First-principles data

Br2 Mg1 O6 (P21/c)
functional: HSE06
calculated direct gap E_g^dir: 6.23 eV

thortveitite-type Mn2P2O7
functional: r²SCAN+U
spin polarisation of the current along its most favourable direction: 0.0 %
largest altermagnetic band splitting: 0.00 eV
average altermagnetic spin splitting: 0.000 eV

Eu1 O4 S1 (I41/a)
functional: r²SCAN+rVV10
calculated hydrostatic band-gap deformation potential (∂E_g/∂ ln V): -2.58 eV
dE_g/dP: 28.0 meV per GPa
calculated dE_g^dir/d ln V: -2.63 eV
relative change in magnetic moments Δm/m at ΔV/V = +1%: 0.00 %

Tl3ScF6 (thallium scandium fluoride) (R-3c)
functional: HSE06
calculated VBM–CBM gap: 5.14 eV

As1 Fe1 O4 (C2221)
functional: r²SCAN+U
magnetic moment: 0.00 μB/atom

P1 Re1 Se1 (P21/c)
functional: r2SCAN
magnetic moment: 0.00 μB/atom

La7Pt4As6 (lanthanum platinum arsenide) (R-3m)
functional: PET-OMat, harmonic (on a structure that the potential relaxed and DFT didn't)
lowest Γ-point optical phonon frequency from a machine-learned potential (negative if imaginary): 26 1/cm
highest Γ-point phonon frequency without LO-TO splitting (machine-learning potential): 186 1/cm
lowest phonon frequency at cell-doubling wavevectors from a machine-learning potential (negative if imaginary): 13 1/cm
largest imaginary phonon frequency from a machine-learning potential (given as negative, 0 if none): 0 1/cm
maximum phonon frequency (machine-learning potential): 219 1/cm
mean phonon frequency ⟨ω⟩ (MLIP): 111 1/cm

K2PdTe (potassium palladium telluride) (Cmcm)
functional: r2SCAN
mass density: 4.14 g cm⁻³
energy relative to competing phases: 100 meV/atom
cohesive energy per atom: 2.84 eV atom⁻¹

MgS2 (magnesium sulfide) (Pnnm)
functional: r2SCAN
formation energy per atom: -1.07 eV atom⁻¹

VTcO4 (vanadium technetium oxide) (I41md)
functional: r²SCAN+U
volume: 10.5 Å³/atom

LiOCN (R3m), compare: mixture
functional: PBEsol
V_0 (PBEsol): 10.76 Å³/atom
PBEsol formation energy: -0.999 eV atom⁻¹

ScVRe (Cmcm)
functional: r2SCAN
incompressibility: 153 GPa

BaNi2BeGe (barium nickel beryllium germanide) (Cmcm), NM calculation
functional: r²SCAN+rVV10
volume: 21.0 Å³/atom

F4 Mn2 O1 Pb1 (Imm2)
functional: r²SCAN+U
formation energy per atom: -2.50 eV atom⁻¹

Lu-Sc-Hf compound LuSc2Hf6 (P63/mmc)
functional: r2SCAN
remark: the magnetic order is undecided
largest atomic magnetic moment: 0.29 μ_B
saturation magnetic polarisation J_s: 0.00 T
unsigned degree of spin polarisation at E_F: 0.0 %
energetic preference for ferromagnetism over the lowest-lying alternative ordering: -1 meV per magnetic atom

F6 Mg1 Si1 (P312)
functional: r2SCAN
volume: 10.2 Å³/atom

Lu2YZrN4 (lutetium yttrium zirconium nitride) (P4/mmm)
functional: r2SCAN
volume: 13.2 Å³/atom

TlPrHgTe3 (thallium praseodymium mercury telluride) (R3m)
functional: r²SCAN+rVV10
energy relative to competing phases: 28 meV/atom

VTcBr6 (vanadium technetium bromide) (P-31m)
functional: r²SCAN+U+rVV10
largest atomic magnetic moment: 2.57 μ_B
saturation magnetic polarisation J_s: 0.30 T

Cd3 Fe1 O16 S4 (Pm), element: Fe
functional: r²SCAN, contact part
Fe contact hyperfine field B_c: 27.0 T

GdOI (Pmmn)
functional: r²SCAN+rVV10
formation energy per atom: -2.86 eV atom⁻¹

CaPd2AuGe (calcium palladium gold germanide) (P4/nmm)
functional: r2SCAN
incompressibility: 104 GPa

Al1 Cs1 O8 S2 (P-3m1)
functional: HSE06
calculated VBM–CBM gap: 7.57 eV

YMn2GaGe (yttrium manganese gallium germanide) (I4mm)
functional: r2SCAN
volume: 18.1 Å³/atom

Mn3 O8 P2 (Cmce)
functional: r²SCAN+U
volume: 10.9 Å³/atom
observed: Mn3 O8 P2 (P21/c): volume = 12.00 Å³/atom (diffraction)

Pb3HgBr6 (C2/m)
functional: HSE06
calculated direct gap E_g^dir: 2.35 eV

KRh2As2 (potassium rhodium arsenide) (I4/mmm)
functional: r²SCAN+rVV10
magnetic moment: 0.00 μB/atom

Cs2Co3Se4 (cesium cobalt selenide) (Ibam)
functional: r2SCAN
mass density: 5.04 g cm⁻³
energy relative to competing phases: -53 meV/atom
cohesive energy per atom: 3.60 eV atom⁻¹

Ca2YF7 (calcium yttrium fluoride) (P-1)
functional: r2SCAN
mass density: 4.02 g cm⁻³
cohesive energy per atom: 5.75 eV atom⁻¹

LiCoWCl6 (lithium cobalt tungsten chloride) (P321)
functional: r²SCAN+U+rVV10
formation energy per atom: -1.25 eV atom⁻¹

Co1 Na2 O7 P2 (C2/c)
functional: HSE06
calculated VBM–CBM gap: 4.93 eV

Fe5V3O12 (R3)
functional: r²SCAN+U
formation energy per atom: -2.01 eV atom⁻¹